compound & symmetry & theory & average volume per atom [Å^3/atom] & measured \\
\hline
Li2CaP2 & I4/mmm & LAK & 17 & - \\
TiNiSi-type ScRuSi & - & r²SCAN & 16 & - \\
BaAg2As2 & I4/mmm & r²SCAN & 24 & volume = 23.02 Å³/atom (295 K, diffraction) \\
KV3O7 & C2/m & r2SCAN+U & 13 & - \\
AlGeO3 & P-31m & r²SCAN & 12 & - \\
SrRh4Si3 & P4/mmm & r²SCAN & 17 & - \\
ScFe4Ge2 & P4_2/mnm & r²SCAN & 14 & - \\
HfMnAl & Imma & r²SCAN & 17 & - \\
fcc YH2 & - & r²SCAN & 12 & volume = 12.02 Å³/atom (diffraction) \\
ZnPtSeO6 & P-31c & r2SCAN+rVV10 & 10 & - \\
In3GaAs4 & P-43m & r2SCAN+rVV10 & 29 & - \\
Li2PbF6 & P-31m & r²SCAN & 11 & - \\
Fe5Ga3Ge2 & P4/mmm & r²SCAN & 13 & - \\
ThMgSi2 & I4_1/amd & r²SCAN & 21 & - \\
MnCoCuGe2 & Pmma & GGA-PBEsol & 13 & - \\
SiAs4S8 & F-43m & r2SCAN+rVV10 & 22 & - \\
AsTe3 & R-3m & r2SCAN+rVV10 & 29 & - \\
tetracalcium phosphate (Ca4O(PO4)2) & - & r²SCAN & 13 & volume = 13.29 Å³/atom (diffraction) \\
double perovskite Ca3TeO6 & - & r2SCAN+rVV10 & 13 & - \\
CaMnSe2 & R-3m & r²SCAN & 23 & - \\
Li2MnTeO6 & R3 & r2SCAN+U & 9 & - \\
Hf3GeN & Cmcm & r²SCAN & 16 & - \\
MgMnGe & P-62m & r²SCAN & 17 & MgMnGe (P4/nmm): volume = 17.14 Å³/atom (diffraction) \\
MgMo2O4 & Fd-3m & HSE & 12 & - \\